Formula & Symmetry & Case & Method & Remark & Result & observed \\
\hline
the reaction SiH2Cl2* → SiH2Cl* + Cl* on Rh(111) & - & - & harmonic transition-state theory on r2SCAN+rVV10//rev-vdW-DF2 & the same calculation in rev-vdW-DF2 missed its lab check on barriers; it probably has a faster way to split; only an estimate, as no saddle converged; the slab's lower magnetic state isn't used; a reactant or product has no intact minimum & log10 of the backward rate constant in s⁻¹ (300 °C, per site at unit coverages) -2.8 & - \\
gas-phase reaction SiCl(CH3)3 + SiH(NH2)3 → SiH(CH3)3 + SiCl(NH2)3 & - & second reactant: a molecular model of a hydride on nitride; surface modeled: silicon nitride & ωB97X-D3(BJ) & - & activation entropy at 298 K and 1 bar (from separated reactants, singlet path) -177.5 J/(mol K); zero-point contribution to the activation enthalpy (from separated reactants, singlet path) 6.1 kJ/mol & - \\
AlN & - & interstitial manganese atom & hybrid DFT (HSE06) & a lower state may be missing; less sure for a partly filled d or f shell; the host's gap may be too narrow; this method missed its lab check & transition level above valence band (0/-1) 5.20 eV; transition level below conduction band (0/-1) 0.40 eV & - \\
perovskite SrTiO3 & - & (111) film clamped to the lattice of SrIrO3, space group Cc, pseudocubic axes a ≤ b ≤ c, single domain at 0 K and fixed strain & DFT-LDA & the same calculation in r2SCAN+rVV10 missed its lab check; functionals disagree on how polar it is; seems to include a switch that may be irreversible; the cell is polar, so this may be a frozen ferroelectric's response; r2SCAN+rVV10 missed a lab check of how strain shifts anatase's soft mode; omits the quantum motion that keeps real SrTiO3 non-polar & polarization induced by 1 MV/cm (normal to the film, in the softer sense) 31.52 μC/cm²; energy density stored at 1 MV/cm (normal to the film, in the softer sense) 5.33 J/cm³ & - \\
amorphous SiO2 surface with an OH density of 4.1 nm⁻² & - & reaction O-SiH(NMe2)2* → O-SiH(NMeCH2)* + HNMe2 (hydrogen transfer between ligands; following O-H* + SiH(NMe2)3 → O-SiH(NMe2)2* + HNMe2; the grafted Si is bonded to one O of the surface), lateral cell area of 1.45 nm² & r2SCAN+rVV10 & not checked against measurements; one patch of a glass that a learned potential made & activation barrier 2.54 eV & - \\
IrSi & Pnma & (100) facet, outer planes as cut: Si/Si/Ir2/Si at depths of 0.0/0.7/1.8/2.8 Å, axes: 5.6 × 3.3 × 6.3 Å & r2SCAN+rVV10//rev-vdW-DF2 & not checked against measurements & work function 4.77 eV & IrSi (Pnma): work function = 5.08 eV (photoemission in UHV) \\
polar orthorhombic (Pca21) Hf0.5Zr0.5O2 with Al on 6.25% of the cation sites and compensating vacancies on 1.56% of the O sites & - & (001) film at 0% biaxial strain, one quasi-random Hf15Zr15Al2O63 cell, single domain, axis 1 the long one and 3 along the polarization as counted from fluorite & r2SCAN+rVV10 & not checked against measurements & piezoelectric constant e33 -1.37 C/m²; piezoelectric constant e31 -1.75 C/m²; piezoelectric constant e32 -1.69 C/m²; piezoelectric constant e15 -0.29 C/m²; piezoelectric constant e24 0.95 C/m² & - \\
F atom transfer from adsorbed SiF3CH3 to the Si-terminated NiSi2(111) surface, leaving SiF2CH3* & - & - & r2SCAN+rVV10//rev-vdW-DF2 & the same calculation in rev-vdW-DF2 missed its lab check & activation barrier from the adsorbed reactant 1.29 eV; energy of the transition state relative to the gas-phase reactant 0.99 eV & - \\
low-density amorphous InGaZnO4 (5.24 g/cm³) & - & Zn atom (bonded to 5 O at 2.00 to 2.18 Å), defect-free, melt-quenched sample 2 & r2SCAN with semicore states & such values missed their lab check; a learned potential made the glass; the sign means little, as η is near 1 & quadrupole coupling C_Q of ⁶⁷Zn -21.0 MHz & - \\
gaseous Ir(acac) & - & name: (acetylacetonato)iridium & r2SCAN-D4//ωB97X-D3(BJ) & not checked against measurements; a ground state's spin is unsure; an electronic state is unsure; not a one-electron transition, so may not be a spectrum's first strong band & anion vertical detachment energy 1.54 eV & - \\
Al & Fm-3m & N-O pair (interstitial N and interstitial O), 108-site supercell, 2.75 Å apart, sharing 1 host neighbour, N beside 4 Al, O beside 4 Al & DFT (r2SCAN) & not checked against measurements; the interaction reaches far, so further shells and periodic images may matter & binding energy (positive if they attract) 0.374 eV & - \\
F atom transfer from adsorbed Al(CH3)2ClF to the Al-terminated Al3Ti(110) surface, leaving Al(CH3)2Cl* & - & - & harmonic transition-state theory on rev-vdW-DF2 & this method missed its lab check on barriers & log10 of the forward rate constant in s⁻¹ (200 °C) 2.0; log10 of the forward rate constant in s⁻¹ (300 °C) 4.0; log10 of the forward rate constant in s⁻¹ (400 °C) 5.3 & - \\
the reaction SiCl2CH2CHCH2* → SiClCH2CHCH2* + Cl* on Si-terminated CoSi2(111) & - & - & harmonic transition-state theory on optB88-vdW//rev-vdW-DF2 & the same calculation in rev-vdW-DF2 missed its lab check on barriers & log10 of the forward rate constant in s⁻¹ (200 °C) 8.7; log10 of the forward rate constant in s⁻¹ (300 °C) 9.5; log10 of the forward rate constant in s⁻¹ (400 °C) 10.0; log10 of the backward rate constant in s⁻¹ (300 °C, per site at unit coverages) 11.0 & - \\
gaseous WO2 & - & name: tungsten dioxide & binary-encounter-Bethe (BEB) theory on Hartree-Fock orbitals with an ωB97M-V threshold & not checked against measurements; Hartree-Fock's electronic state may differ from DFT's; spin-contaminated & total electron-impact ionization cross section at 10 eV 0.196 Å²; total electron-impact ionization cross section at 12 eV 0.554 Å²; total electron-impact ionization cross section at 15 eV 1.16 Å²; total electron-impact ionization cross section at 20 eV 2.71 Å²; total electron-impact ionization cross section at 30 eV 4.86 Å²; total electron-impact ionization cross section at 50 eV 6.66 Å² & - \\
B-Nb2O5 & C2/c & aluminum substituting for niobium, Δμi = 0 for all elements, relative to the elemental phases & hybrid DFT (HSE06) & a hybrid suits this metal reservoir poorly; not checked against measurements & formation energy with Fermi level in mid gap 2.87 eV; most stable charge with Fermi level in mid gap -2 e; formation energy with Fermi level at valence band top (charge 0) 4.53 eV; formation energy with Fermi level at valence band top (charge -2) 7.04 eV & - \\
gas-phase ion-pair dissociation e⁻ + SnCl2(C2H4) → SnCl(C2H4)⁺ + Cl⁻ + e⁻ & - & - & CCSD(T)//ωB97X-D3(BJ) & not checked against measurements & thermochemical threshold energy at 0 K 6.99 eV & - \\
gaseous MoCl2(CO)⁻ & - & quartet, anion of: carbonyldichloromolybdenum & ωB97X-D3(BJ) & - & Mo-Cl distance (center to ligand) 2.378 Å; Mo-C distance 1.903 Å; C-Mo-Cl angle 110 degrees; Cl-Mo-Cl angle 140 degrees & - \\
Al2O3 & R-3c & corundum-type structure, in tension along [10-10], other stresses relaxed & DFT (r2SCAN) & - & shortest Al-O distance (among the unstrained crystal's neighbours, at the highest stress) 1.81 Å; longest Al-O distance (among the unstrained crystal's neighbours, at the highest stress) 2.24 Å & - \\
fluorinated bixbyite In2O3(111), with 3.4 bridging F per nm², after adsorbing 2.3 HF per nm² & - & reaction HF(g) → HF(surface, split or whole), 1.78 nm² cell & RPBE//r2SCAN+rVV10 & not checked against measurements; a rebuilt layer, which a real surface needn't reach & mean reaction energy (from zero up to this coverage) -0.59 eV; mean reaction energy (from 1.1 per nm² up to this coverage) -0.63 eV & - \\
4H-SiC & - & interstitial molybdenum atom, spin magnetic moments of 1 and 0 μB in charge states +1 and 0, respectively & HISS & such values missed their lab check & relaxation energy (charge +1, from the geometry of charge 0) 0.42 eV; Huang Rhys factor (charge +1, from the geometry of charge 0) 8.0; effective phonon energy (charge +1, along the +1/0 configuration coordinate) 46 meV; relaxation energy (charge 0, from the geometry of charge +1) 0.38 eV; Huang Rhys factor (charge 0, from the geometry of charge +1) 6.9; effective phonon energy (charge 0, along the +1/0 configuration coordinate) 48 meV & - \\
aqueous cleavage of the Si-O bond of Si-OH at a corner of the cube Si8O12, whose other corners bear H (a cluster model of SiO2) by HF & - & associative attack at 1 molar etchant, with 3 more water molecules included explicitly & r2SCAN-D4/SMD//B3LYP-D4 & this method missed its lab check & Gibbs energy barrier at 25 °C (largest rise from the reactants or any minimum reached first) 48.1 kJ/mol; log10 of the Eyring rate per bond in s⁻¹ (25 °C, 1 mol/L of etchant) 4.4 & - \\
diffusion of the Al self-interstitial along the metastable form of the coincidence interface of Al3Sc(111) with N-terminated wurtzite AlN(000-1) & - & domain-matched at 4:13 surface unit cells, 13.9° twist, AlN carrying strains of 3.2% and 3.2% & RPBE & the same calculation in r2SCAN missed its lab check; an idealized interface; the clean interface may be only metastable & segregation energy from the same defect in bulk Al3Sc (negative if bound) -2.72 eV & - \\
GaN & - & interstitial titanium atom, charge +3, spin 1/2, about Cs symmetry, nucleus: Ga with 4 N at 1.84 to 2.04 Å and 1 Ti at 2.51 Å, 2.51 Å from the atom with the most spin, mean of 2 alike & r2SCAN on HSE06 geometries & the isotropic part lacks core polarization; in a test radical the isotropic part was over 25% off the all-electron value & isotropic ⁶⁹Ga hyperfine coupling a -14.3 MHz; axial ⁶⁹Ga hyperfine coupling b (A∥ = a + 2b) 1.48 MHz & - \\
disordered RuO2 layer on Ru(0001), with 3.8 OH per nm² (a model of ruthenium's native oxide) & - & reaction O-[C3H9Si]* + Hf(NMe2)4 → O-Hf(NMe2)3* + [C3H9Si]NMe2 (Hf(NMe2)4 = tetrakis(dimethylamido)hafnium) at a full inhibitor layer of (dimethylamino)trimethylsilane (bound by SiMe3(NMe2) + H* → SiC3H9* + C2H7N; 2.5 per nm²), at a gas pressure of 10 Pa, in a 1.57 nm² simulation cell & transition-state theory on r2SCAN+rVV10 & not checked against measurements; a structure isn't fully relaxed; an upper limit; from a constrained structure, not a true saddle; one patch of a glass that a learned potential made; the final products' energy is unknown; the true top may be higher; with estimated vibrations & log10 of the net rate per site in s⁻¹, ignoring competing reactions (150 °C) -24.9; log10 of the net rate per site in s⁻¹, ignoring competing reactions (250 °C) -21.1; log10 of the net rate per site in s⁻¹, ignoring competing reactions (350 °C) -18.6 & - \\